RbSrBr3 (Pnma) / DD-r2SCANH with spin-orbit coupling / calculated energy gap: 7.46 eV
Ba1 Cd1 O4 Rb4 (Cmc2<sub>1</sub>) / r2SCAN / formation enthalpy: -1.46 eV atom⁻¹
double perovskite Ca2MnReO6 (P21/c) / r2SCAN+U / volume per atom: 11.9 Å^3/atom
tetragonal chromium monoboride, no spin / r2SCAN / volume per atom: 8.2 Å^3/atom; vs experiment: CrB (Cmcm): volume 8.50 Å³/atom (diffraction)
B1 Be1 F5 (P31c) / r2SCAN / density: 1.76 g cm⁻³ / formation energy with respect to competing phases: 17 meV per atom / cohesive energy: 5.25 eV atom⁻¹
Gd1 Ge1 Pt1 (Pnma) / r2SCAN / net magnetic moment μ: 0.00 μ_B/atom
Ba1 Bi2 Li4 (R-3m) / HSEsol / volume per atom: 25.2 Å^3/atom
Cu2 La2 Mg1 (P4/mbm) / r2SCAN / net magnetic moment μ: 0.00 μ_B/atom